Computed values

dicobalt germanide [Pnma, #62] | DFT (r2SCAN) | formation energy: 0.01 eV/atom
TbFeAl₂ [Cmcm, #63] | DFT (r2SCAN) | density: 6.03 g/cm³ | energy above competing phases: 113 meV/atom | states at Fermi level: 0.56 per eV per atom
LaInN₂ [Pmc2₁, #26] | hybrid DFT (HSE06) | calculated least direct gap: 2.16 eV | density: 6.37 g/cm³
BiCu₆Mg₄SbO₁₂ [P3̄1m, #162] | r2SCAN+rVV10 | shear modulus: 49 GPa | Young's modulus: 131 GPa
Ca₃Mg₅F₁₆ [P2₁/c, #14] | a hybrid's calculation of manganese's light (HSE06 ΔSCF on r2SCAN+U's structure, scaled to measurement) | energy of Mn²⁺'s emission: 2.17 eV
magnesium selenide [P6₃/mmc, #194] | HSEsol | static dielectric constant: 14.0
bismuth indate [R3c, #161] | DFT (r2SCAN) | density: 8.52 g/cm³ | energy above competing phases: 31 meV/atom | cohesive energy: 4.18 eV/atom
V₁₇S₃₂ [R3m, #160] | DFT (r2SCAN) | density: 3.56 g/cm³ | energy above competing phases: 33 meV/atom | cohesive energy: 4.61 eV/atom
MgInAlSnSb₄ [P222, #16] | r2SCAN+rVV10 | net magnetic moment: 0.00 μB/atom
KBiTiO4 [P21/c], (100) surface, against: CdTe | HSE06, as a correction to r2SCAN+rVV10 | ionisation energy by HSE06: 4.35 eV | electron affinity by HSE06: 0.55 eV
Pt9As6Te2 [Fm-3m] | r2SCAN+rVV10 | net magnetic moment: 0.00 μB/atom
Zr15WO9N16 [R3] | DFT (r2SCAN) | shear modulus: 94 GPa | Young's modulus: 241 GPa